Simulation summary

[HISS] Fe3 Zn1 (Pm-3m) (remark: doubtful: the run may have ended in a false, metastable or unconverged electronic or spin state): elastic stiffness c11 = 117.6 GPa, elastic stiffness c12 = 158.1 GPa, elastic stiffness c44 = -121.0 GPa
[PBEsol] Cs1 Ir1 S2 (P-3m1): incompressibility = 78 GPa
[HSE06] Cd1 Hg2 S2 Se1 (R3m): me* = 0.06 m_0
[r2SCAN] Co1 Ga1 Pd1 Sc1 (F-43m) (remark: not the ground state): formation energy per atom = -0.6 eV per atom
[r2SCAN+rVV10] Ga3 Mg2 Ru1 (R-3m): formation energy per atom = -0.3 eV per atom
[r2SCAN+rVV10] ZrSe3 (P21/m), -3% biaxial strain in the (001) plane (remark: doubtful: the gap is so narrow that the bands may be crossed or inverted): theoretical Eg = 0.1 eV; vs experiment: unstrained ZrSe3 (ZrSe3 type, P21/m): optical gap = 1.25 eV
[LDA] Br4 Cs2 I2 Te1 (C2/m) (remark: doubtful): me* = 0.35 m_0
[PBEsol] PbB2SiO6 (R-3), on the lattice of PbB2GeO6: theoretical min. direct gap = 4.475 eV
[PET-OMAD-S (machine-learned potential)] Cd1 Cu2 S1 Se1 Si1 Te2 (Cm), +3.6% shear strain between [100] and [010]: strain energy = 1.383 meV atom⁻¹, tangential stress = 0.507 GPa
[PBEsol] ordered Rb1.5K0.5S (P-4m2): incompressibility = 18 GPa
[r2SCAN] Sn1 Sr4 Te5 (I4/mmm), +1.5% uniaxial strain along [001], other dimensions held (remark: without LO-TO splitting): maximum zone-center phonon frequency (no LO-TO splitting) = 133 cm-1
[PET-OMAD-S (machine-learned potential)] tetragonal PbTiO3 (P4mm), -1% uniaxial strain along [100]: atomic volume = 13 Å³ per atom; vs experiment: unstrained PbTiO3 (P4mm): volume = 12.67 Å³/atom (158 K, diffraction)
[HSE06] ordered Sn0.125Ge0.125Si0.75 (Pmm2), at 3 GPa: theoretical Eg = 0.7 eV
[r2SCAN] ordered Ta0.5Nb0.5Mn (P4/mmm): volumetric mass density = 11.25 g/cm^3, mean nearest-neighbour (NN) spacing = 2.639 Å, length of lattice vector a = 3.048 Å, c lattice constant = 6.095 Å, mean Ta-site bond distance (CN = 8) = 2.638 Å
[r2SCAN] C6 Si5 Ta1 (P3m1): theoretical Eg = 0.0 eV
[HSE06] SiO2 (R32), at 10 GPa: length of lattice vector a = 7.339 Å, c lattice constant = 7.911 Å, volumetric mass density = 2.434 g/cm^3, mean nearest-neighbour (NN) spacing = 1.592 Å, minimum distance from O to its nearest neighbors = 1.587 Å, d_max from O to its first coordination shell = 1.602 Å; vs experiment: SiO2 (α-tridymite) at ambient pressure: density = 2.26 g/cm³